First-principles data

Sn18Ge5 (space group I-43m), temperature: 300 by Boltzmann equation in PET-MAD, on a structure that the potential relaxed and DFT didn't → relative coherence contribution to the lattice thermal conductivity at 300 K (BTE, machine-learned potential) 2.67 %, four-phonon scattering fraction for heat-carrying phonons at 300 K (BTE, MLIP) 16.5 %, mean free path above which phonons carry half of the heat at 300 K (Boltzmann transport, machine-learned potential) 239.6 nm, aa component of the lattice thermal conductivity tensor at 300 K (phonon Boltzmann equation, ML interatomic potential) 4.79 W/m-K, phononic thermal conductivity κph parallel to the crystallographic b axis at 300 K from the BTE with a machine learning potential (MLP) 4.79 W/m-K, phonon thermal conductivity along the c axis at 300 K from the BTE with an ML potential 4.79 W/m-K
GeSi4C5 (space group I-4), temperature: 300 by Boltzmann equation in PET-MAD, on a structure that the potential relaxed and DFT didn't → relative coherence contribution to the lattice thermal conductivity at 300 K (BTE, machine-learned potential) 0.08 %, four-phonon scattering fraction for heat-carrying phonons at 300 K (BTE, MLIP) 1.0 %, mean free path above which phonons carry half of the heat at 300 K (Boltzmann transport, machine-learned potential) 732.1 nm, aa component of the lattice thermal conductivity tensor at 300 K (phonon Boltzmann equation, ML interatomic potential) 175.27 W/m-K, phononic thermal conductivity κph parallel to the crystallographic b axis at 300 K from the BTE with a machine learning potential (MLP) 175.27 W/m-K, phonon thermal conductivity along the c axis at 300 K from the BTE with an ML potential 164.71 W/m-K
BiNb3SbTe5 (space group Fmm2), temperature: 300 by Boltzmann equation in PET-MAD, on a structure that the potential relaxed and DFT didn't → relative coherence contribution to the lattice thermal conductivity at 300 K (BTE, machine-learned potential) 2.14 %, four-phonon scattering fraction for heat-carrying phonons at 300 K (BTE, MLIP) 1.8 %, mean free path above which phonons carry half of the heat at 300 K (Boltzmann transport, machine-learned potential) 127.8 nm, aa component of the lattice thermal conductivity tensor at 300 K (phonon Boltzmann equation, ML interatomic potential) 6.25 W/m-K, phononic thermal conductivity κph parallel to the crystallographic b axis at 300 K from the BTE with a machine learning potential (MLP) 6.67 W/m-K, phonon thermal conductivity along the c axis at 300 K from the BTE with an ML potential 6.88 W/m-K
Ru2TaAl (space group Fm-3m), temperature: 300 by Boltzmann equation in PET-MAD, on a structure that the potential relaxed and DFT didn't → relative coherence contribution to the lattice thermal conductivity at 300 K (BTE, machine-learned potential) 0.47 %, four-phonon scattering fraction for heat-carrying phonons at 300 K (BTE, MLIP) 4.5 %, mean free path above which phonons carry half of the heat at 300 K (Boltzmann transport, machine-learned potential) 68.1 nm, aa component of the lattice thermal conductivity tensor at 300 K (phonon Boltzmann equation, ML interatomic potential) 23.12 W/m-K, phononic thermal conductivity κph parallel to the crystallographic b axis at 300 K from the BTE with a machine learning potential (MLP) 23.12 W/m-K, phonon thermal conductivity along the c axis at 300 K from the BTE with an ML potential 23.12 W/m-K [measured: thermal conductivity 6.7 W/(m K) (polycrystal, 295 K, measured total)]
KGaGe3As2 (space group R3m), temperature: 300 by Boltzmann equation in PET-MAD, on a structure that the potential relaxed and DFT didn't → relative coherence contribution to the lattice thermal conductivity at 300 K (BTE, machine-learned potential) 2.09 %, four-phonon scattering fraction for heat-carrying phonons at 300 K (BTE, MLIP) 10.8 %, mean free path above which phonons carry half of the heat at 300 K (Boltzmann transport, machine-learned potential) 23.7 nm, aa component of the lattice thermal conductivity tensor at 300 K (phonon Boltzmann equation, ML interatomic potential) 6.71 W/m-K, phononic thermal conductivity κph parallel to the crystallographic b axis at 300 K from the BTE with a machine learning potential (MLP) 6.71 W/m-K, phonon thermal conductivity along the c axis at 300 K from the BTE with an ML potential 2.04 W/m-K
HgBe4I10 (space group P1), temperature: 300 by Boltzmann equation in PET-MAD, on a structure that the potential relaxed and DFT didn't → relative coherence contribution to the lattice thermal conductivity at 300 K (BTE, machine-learned potential) 27.00 %, four-phonon scattering fraction for heat-carrying phonons at 300 K (BTE, MLIP) 21.0 %, mean free path above which phonons carry half of the heat at 300 K (Boltzmann transport, machine-learned potential) 14.4 nm, aa component of the lattice thermal conductivity tensor at 300 K (phonon Boltzmann equation, ML interatomic potential) 0.17 W/m-K, phononic thermal conductivity κph parallel to the crystallographic b axis at 300 K from the BTE with a machine learning potential (MLP) 0.22 W/m-K, phonon thermal conductivity along the c axis at 300 K from the BTE with an ML potential 0.23 W/m-K
Lu2HfO5 (space group Imm2), temperature: 300 by Boltzmann equation in PET-MAD, on a structure that the potential relaxed and DFT didn't → relative coherence contribution to the lattice thermal conductivity at 300 K (BTE, machine-learned potential) 7.36 %, four-phonon scattering fraction for heat-carrying phonons at 300 K (BTE, MLIP) 6.9 %, mean free path above which phonons carry half of the heat at 300 K (Boltzmann transport, machine-learned potential) 24.0 nm, aa component of the lattice thermal conductivity tensor at 300 K (phonon Boltzmann equation, ML interatomic potential) 5.00 W/m-K, phononic thermal conductivity κph parallel to the crystallographic b axis at 300 K from the BTE with a machine learning potential (MLP) 3.77 W/m-K, phonon thermal conductivity along the c axis at 300 K from the BTE with an ML potential 5.07 W/m-K
chalcopyrite BeSiN2, temperature: 300 by Boltzmann equation in PET-MAD, on a structure that the potential relaxed and DFT didn't → relative coherence contribution to the lattice thermal conductivity at 300 K (BTE, machine-learned potential) 0.46 %, four-phonon scattering fraction for heat-carrying phonons at 300 K (BTE, MLIP) 2.1 %, mean free path above which phonons carry half of the heat at 300 K (Boltzmann transport, machine-learned potential) 150.7 nm, aa component of the lattice thermal conductivity tensor at 300 K (phonon Boltzmann equation, ML interatomic potential) 149.47 W/m-K, phononic thermal conductivity κph parallel to the crystallographic b axis at 300 K from the BTE with a machine learning potential (MLP) 149.47 W/m-K, phonon thermal conductivity along the c axis at 300 K from the BTE with an ML potential 166.51 W/m-K